{"formula": "cubic strontium platinum germanide (SrPtGe)", "sg": "P2_13", "xc": "r2SCAN", "volume [Å³ per atom]": 24}
{"formula": "monoclinic Sr2Mg2SiSn", "sg": "P2_1/m", "xc": "HSE06", "volume [Å³ per atom]": 28}
{"formula": "monoclinic Sr-Zn-Sn compound SrZnSn2", "sg": "P2_1/m", "xc": "PBEsol", "volume [Å³ per atom]": 26}
{"formula": "Ta2Nb3Mo", "sg": "Amm2", "xc": "PBEsol", "volume [Å³ per atom]": 17}
{"formula": "K2LiGaAs2", "sg": "Cmce", "xc": "HSE06", "volume [Å³ per atom]": 25, "measured": "volume 24.63 Å³/atom (diffraction)"}
{"formula": "triclinic Sn2Be2P3Sb", "sg": "P1", "xc": "HSE06", "volume [Å³ per atom]": 22}
{"formula": "monoclinic HgAg2GeS2Te2", "sg": "C2", "xc": "HSE06", "volume [Å³ per atom]": 27}
{"formula": "monoclinic copper nickel oxide (CuNiO2)", "sg": "C2/m", "xc": "r²SCAN+rVV10", "remark": "doubtful", "volume [Å³ per atom]": 9}
{"formula": "RuPt4Pd3", "sg": "I4/mmm", "xc": "MACE-MPA-0 (machine-learned potential)", "volume [Å³ per atom]": 15}
{"formula": "PdSeS", "sg": "P213", "xc": "r2SCAN", "volume [Å³ per atom]": 19}
{"formula": "Mn2Co5", "sg": "C2/m", "xc": "MEAM (force field)", "volume [Å³ per atom]": 11}
{"formula": "rhombohedral Ba-Pt-Ga compound Ba2PtGa", "sg": "R3m", "xc": "r2SCAN", "volume [Å³ per atom]": 39}
{"formula": "monoclinic GaAl3InBP6", "sg": "Cm", "xc": "HSE06", "volume [Å³ per atom]": 20}
{"formula": "Co6LiZnGa4", "sg": "I4/mmm", "xc": "r²SCAN+rVV10", "volume [Å³ per atom]": 11}
{"formula": "β-Ga2Se3", "sg": "Cc", "xc": "PBEsol", "volume [Å³ per atom]": 24, "measured": "volume 24.56 Å³/atom (diffraction)"}
{"formula": "rhombohedral FeBiScMnO6", "sg": "R3", "xc": "PBEsol", "volume [Å³ per atom]": 11}